DFT results

According to r2SCAN, the neutral Ti vacancy (5-fold site) in Ti5P3 in P63/mcm (calculated in a cell of 32 atoms) has a density of states within about 0.4 eV of the Fermi level of 0.697 states/eV per atom.

According to r2SCAN, Nb3ZrC2N2 in P4/mmm has a density of states within about 0.2 eV of the Fermi level of 0.396 states/eV per atom.

At the DD-r²SCANH level, a neutral P-on-In antisite (site 2 of 3) in ordered In0.875Ga0.125P in Fmm2 (calculated in a cell of 32 atoms) shows a calculated widest gap near the Fermi level of 0.537 eV and a calculated gap between filled and empty levels of 0.454 eV.

At the r2SCAN level, Ca4Ba3(101) in I4/mmm (9.2 Å thick film) shows a mean distance to the nearest neighbour of 3.950 Å, a distance between the film's outermost nuclei of 8.419 Å and a shortest distance between two atoms of 3.756 Å.

At the r2SCAN level, In substituting for Pd in Zr3PtPd2Zn3 in P31m (1 in 6) shows a lattice constant a of 7.177 Å, a lattice constant c of 3.563 Å, a mean distance from the doped site to its 9 nearest neighbours of 2.880 Å and a change in volume per atom of 1.750 %.

According to r2SCAN, AlPt3 in Pm-3m has a bulk modulus of 248 GPa.

According to r2SCAN, Au at the Pt position in Ni2PtZr2 in P4/mbm (1 out of 6) has a density of states within about 0.4 eV of the Fermi level of 0.640 states/eV per atom.

At the r2SCAN level, the neutral N interstitial in RhCr8 in I4/mmm (calculated in a cell of 27 atoms) shows a density of states within about 0.4 eV of the Fermi level of 0.955 states/eV per atom.

At the PBEsol+DMFT level, a neutral Rh vacancy (site 2 of 2) in Rh3Pt in I4/mmm (32-atom cell) shows a largest lasting moment of a d shell in the paramagnet of 0.259 μB and a largest instantaneous moment of a d shell of 1.327 μB.

According to HISS+SOC, AgAuHf(100) in P4/nmm (10.3 Å thick film) has a calculated band gap of 0.00 eV.

At the HISS+SOC level, PbSe2(100) in I4/mcm (6.4 Å thick film) shows an electron affinity of 5.04 eV.

According to HSE06, a neutral Sr-on-Cs antisite (14-fold site) in ordered CsSrAs0.5Sb0.5 in P4mm (calculated in a cell of 24 atoms) (remark: doubtful) has a calculated widest gap near the Fermi level of 0.961 eV and a net spin moment of the cell of 1 μB.

According to r2SCAN, Sc substituting for Sr in SrZrO3 in Pnma (1 in 8) has a calculated widest gap near the Fermi level of 4.470 eV and a calculated gap between filled and empty levels of 0.000 eV.

According to optPBE-vdW, Cu8Se(100) in I4/mmm (3.9 Å thick film) (remark: doubtful: it includes the strain energy of another functional's geometry) has a surface energy of 1.50 J/m2.

According to HSE06, ordered CdS0.6Te0.4 in Cm has a lattice constant a of 14.41 Å, a lattice constant b of 4.359 Å and a lattice constant c of 10.67 Å.

According to PBEsol+D3(BJ), ordered Mg0.5Cd0.5S in P-4m2 has a bulk modulus of 63 GPa.

At the HSE06 level, the neutral Y vacancy (7-fold site) in NbY3O7 in C2221 (calculated in a cell of 44 atoms) (remark: doubtful) shows a calculated widest gap near the Fermi level of 1.988 eV.

At the PBEsol level, Cr6YGe6 in P6/mmm shows a calculated band gap of 0.00 eV. Measurements on Cr6YGe6 (P6/mmm) find a band gap of 0 eV (a metal, no gap).

At the HSE06 level, Ga at the B position (next to 5 B and 1 C) in B13C2 in R-3m (1 out of 52) shows a density of states within about 0.4 eV of the Fermi level of 0.086 states/eV per atom.

According to HSE06, the (11-20) surface of KBaSb in P63/mmc (8.9 Å film) has a calculated band gap of 0.60 eV.

According to MACE-MPA-0 (machine-learned potential), Al2GaAs3 in Cmc21 (remark: without LO-TO splitting) has a highest zone-center phonon frequency of 329 cm-1.

At the r2SCAN level, Zn at the Al position (site 2 of 4) in Al8WHf3 in R3m (1 out of 32) shows a density of states within about 0.4 eV of the Fermi level of 0.427 states/eV per atom.

According to rev-vdW-DF2, ZnZr2Si(010) in Amm2 (7.6 Å thick film) has a work function of 4.02 eV.

At the GAM level, ordered Na0.5Li0.5BC in Pmm2 shows an energy of mixing from NaBC and LiBC in the P-6m2 structure of 36.26 meV/atom.

According to r2SCAN, an ultrathin sheet of Cr2MnO8 has a calculated widest gap near the Fermi level of 1.864 eV and a calculated gap between filled and empty levels of 1.864 eV.

According to HSE06, a (111) surface slab of Cu2P (roughly 12 angstroms thick) has a density of states within about 0.2 eV of the Fermi level of 0.332 states/eV per atom.

According to MS-B86bl, a neutral Y-on-Sc antisite in ScYO2 in R-3m (vs. pure elements, 28 atoms/cell) (remark: doubtful: it includes the strain energy of another functional's geometry) has a formation energy of 0.20 eV.

At the r2SCAN level, Ni at the Rh position in SnRhZrLi in F-43m (1 out of 8) shows a net spin moment of the cell of 1 μB and a largest spin moment on one atom of 0.152 μB.

At the LDA level, the (100) surface of GeSiC2 in Ama2 (13.2 Å film) (remark: doubtful: it includes the strain energy of another functional's geometry) shows a surface energy of 0.14 J/m2.

At the r²SCAN+SOC level, B at the Si position in Mg2SiO4 in Cmc21 (1 out of 6) shows a calculated widest gap near the Fermi level of 4.051 eV and a calculated gap between filled and empty levels of 1.309 eV. Measurements on undoped Mg2SiO4 (forsterite, Pnma) find an optical gap of 7.5 eV (single crystal, onset of absorption, possibly excitonic, band gap may be higher, optical transmission).

According to HISS, Sn7Ti10 in P-31m has a calculated band gap of 0.00 eV.

According to HSE06, Cu4AgPt2(11-20) in R3m (5.4 Å thick film) has a density of states within about 0.2 eV of the Fermi level of 0.257 states/eV per atom.